Crystal	Symmetry	Case	Theory	Result	measured
KNa2Nb2O2(PO4)3	C2/c	-	HSE06	calculated VBM–CBM gap 3.9 eV	-
Yb3AuIn3Ge2	P-62m	-	r²SCAN	ρ_calc 9.75 g/cm^3; energy above the lowest-energy combination of other phases -30 meV atom⁻¹; cohesive energy Ec 3.43 eV per atom; D(EF) 0.39 per eV per atom	-
LiSr2TcH6	Fm-3m	-	the Bethe-Salpeter equation (on r2SCAN's bands)	lowest singlet exciton binding energy from the Bethe–Salpeter equation 0.898 eV; offset above S1 of the lowest singlet exciton that is not optically dark 703 meV; energy of the lowest singlet exciton relative to the lowest triplet 244.0 meV	-
chalcopyrite magnesium silicon arsenide	-	-	r2SCAN+rVV10	static dielectric constant κ 11	-
Si3P2	P3m1	-	r²SCAN	electron effective mass m* 0.40 m_0	-
wurtzite zinc(II) oxide	-	-	r2SCAN+rVV10	maximum electromechanical coupling coefficient k_t² 8.8 %; maximum longitudinal piezoelectric strain coefficient 12.9 pC/N; e33,max 1.34 C/m2; highest e31,f of a substrate-clamped film 1.40 C/m2; maximum longitudinal piezoelectric voltage coefficient 117.7 mV m/N; (e31,f²/ε)_max 21.3 GPa	-
K2Mo3As3	P-6m2	-	a learned potential, at 300 K with vibrations, on a structure that the potential relaxed and DFT didn't	mean atomic volume at T = 300 K from a machine-learned force field with lattice vibrations 24.68 Å³/atom	-
K2TlAs5S9	P1	-	r2SCAN+rVV10	E_form -0.5 eV per atom	-
ScMg7	R-3m	-	r²SCAN	calculated VBM–CBM gap 0.0 eV	-
SbSeI (antimony selenoiodide)	P3m1	carriers: electrons	PBEsol, with HSE06's band energies	electron mobility along the highest-mobility axis (full matrix elements) 81 cm² V⁻¹ s⁻¹; electron weighted mobility μw (mobility × DOS mass^(3/2)) 55 cm² V⁻¹ s⁻¹; electron transport relaxation time τe 20 fs; HSE06 electron DOS effective mass 0.86 m_0	-
dolomite-type barium titanium borate	R-3	gap: G0W0	the Bethe-Salpeter equation (on r2SCAN's bands)	lowest singlet exciton binding energy from the Bethe–Salpeter equation 1.160 eV; energy of the first bright exciton relative to the lowest singlet exciton 486 meV; offset above S1 of the lowest singlet exciton that is not optically dark 486 meV; total oscillator strength per unit volume of the lowest-energy bright exciton 0.20 per nm³; oscillator strength of the first bright exciton along its strongest polarization direction 0.3 per nm³; energy of the lowest singlet exciton relative to the lowest triplet 48.3 meV	-
Ni3SnBiS2	R-3m	-	PBEsol	square-wire resistivity ρ (w = 8 nm, T = 300 K) 37.3 micro-ohm cm	-
WAl3B8	R-3m	-	r²SCAN	E_form -0.1 eV per atom	-
Cs2Na3(CN2)2(N3)	P1	-	r2SCAN, of the electrons alone, at long wavelengths	refractive index (RI) 1.633; double refraction 0.115	-
cubic dizirconium carbide	-	-	r²SCAN	E_form -0.7 eV per atom	-
SbF3 (antimony(III) fluoride)	Cmc21	-	r²SCAN	volume per atom 17 Å³/atom	SbF3 (Ama2): volume 16.76 Å³/atom (diffraction)
ZrGeO4 (zirconium germanate)	I41/a	-	r²SCAN	E_form -2.8 eV per atom	-
RbK2PtGe4	Pmmn	wavelength: 633, thickness: 10	r2SCAN+rVV10, from the optical spectrum	ωp,intra 3.13 eV	-
Lu2CdZn	Fm-3m	-	r²SCAN	net magnetization 0.0 μB/atom	-
WSe2O7	P1	-	r2SCAN+rVV10	volume per atom 14 Å³/atom	-
LaNiSb2	P4/nmm	-	r²SCAN	net magnetization 0.0 μB/atom	-
NaMgBO3	C2/c	-	PBEsol	net magnetization 0.0 μB/atom	-
Sr4Ga5Al3O16	P1	-	r²SCAN	mh* along the heaviest direction 39.97 m_0; VB1–VB2 splitting at the VBM 0.12 eV; smallest splitting between the lowest and next conduction bands near the conduction band minimum 2.03 eV; smallest separation ΔE_min to the next band for near-edge hole states 0.01 eV; magnitude of the exchange splitting of the conduction band edge 0.00 eV; energy separation between the VBM and the opposite-spin valence band edge 0.00 eV	-
Cs2Pd3S4	Fmmm	-	HSE06	calculated minimum vertical gap between the valence and conduction bands 2.48 eV	-